Calculated properties

hexagonal Eu2 Pd1 Si3 (P6/mmm, hexagonal) was studied in r2SCAN meta-GGA, where its mean atomic volume equals 21 Å³ per atom. In the lab, it shows a volume of 21.77 Å³/atom (diffraction).

Within r2SCAN+rVV10, RbPbBr3 (Pnma) is found to have a mean atomic volume of 37 Å³ per atom.

Within r2SCAN+U, triclinic F6 Li1 W1 (P-1, triclinic) is found to have a mean atomic volume of 13 Å³ per atom.

monoclinic Ir1 Na3 O6 Zn2 (C2/m, monoclinic) was studied in r2SCAN meta-GGA, where its mean atomic volume equals 11 Å³ per atom.

hexagonal Hf1 Mo2 (P6₃/mmc, hexagonal) was studied in DFT (PBE), where its mean atomic volume equals 18 Å³ per atom. As measured, Hf1 Mo2 (Fd-3m) has a volume of 17.90 Å³/atom (diffraction).

Within DFT (PBE), hexagonal As2 Cu3 Ge1 Mn3 (P-62m, hexagonal) is found to have a mean atomic volume of 15 Å³ per atom.

Within r2SCAN meta-GGA, orthorhombic B4 Np1 Tc1 (Cmmm, orthorhombic) is found to have a mean atomic volume of 10 Å³ per atom.

Within r2SCAN+rVV10, orthorhombic Cs2 Cu2 Se4 Zr1 (C222, orthorhombic) is found to have a mean atomic volume of 28 Å³ per atom.

Within DFT (PBE), Li4BaTe3 (R-3m) is found to have a mean atomic volume of 28 Å³ per atom.

monoclinic Cr2 O8 Ti1 (C2/m, monoclinic) (NSP calculation) was studied in r2SCAN meta-GGA, where its mean atomic volume equals 14 Å³ per atom.

Within r2SCAN+rVV10, tetragonal I2 La1 (I4/mmm, tetragonal) is found to have a mean atomic volume of 36 Å³ per atom. Measurements on I2 La1 (I4/mmm) find a volume of 35.81 Å³/atom (diffraction).

tetragonal Fe1 O4 Os1 (I4₁md, tetragonal) was studied in r2SCANh, where its mean atomic volume equals 11 Å³ per atom.